LiNbO3-type NiO3Ti, -1% biaxial strain parallel to (0001)
functional: DFT (r2SCAN)
magnetic moment per atom: 0.00 μB per atom
measured: unstrained NiO3Ti (R-3): saturation moment per atom 0.446 μB (in a saturating field, 1.5 K, pulsed-field magnetisation)

FeAs (space group Fm-3m)
functional: PET-OMat-S (machine-learned potential)
remark: not the ground state
formation energy from the elements: 0.24 eV atom⁻¹
measured: FeAs (westerveldite, Pnma): formation enthalpy -43.51 kJ/mol, or -0.2255 eV/atom (298.15 K)

Pt5SSe5Te4 (space group P3m1), -1% biaxial strain parallel to (0001)
functional: PBE+D3(BJ)
a: 3.838 Å
lattice constant c: 24.70 Å
density: 10.08 g/cm^3
average distance from each atom to its closest neighbor: 2.571 Å
shortest Pt nearest-neighbour distance: 2.501 Å
maximum first-shell Pt–neighbour separation r_max: 2.636 Å

indium aluminum nitride InAlN2 (space group R-3m)
functional: DFT-PBEsol
lowest optical phonon frequency at Γ (imaginary shown as negative): 109.2 1/cm